DFT results

At the PBE+D3(BJ) level, a sheet of 3R-tungsten disulphide [R3m, #160] (layer count 2) shows a calculated band gap of 1.4 eV. When WS2 (R3m) is measured, the optical gap is 1.95 eV (film, 1 layer, 295 K, micro-photoluminescence peak).
At the DFT (PBE) level, zinc-blende CdSe [F-43m] shows a ΔEf of -0.6 eV atom⁻¹. When CdSe (P63mc) is measured, the formation enthalpy is -136.1 kJ/mol (298 K).
At the DFT (r2SCAN) level, the YSc₂InN₄(100) surface [I4̄m2, #119] (11.6 Å thick layer) shows an E_vac − E_VBM of 3.8 eV.
At the DFT (r2SCAN) level, the SnPbSi₄Ge₆(010) surface [Cm, #8] (18.3 Å thick layer) (remark: doubtful: it includes the strain energy of another functional's geometry) shows a specific surface energy of 1.2 J/m2.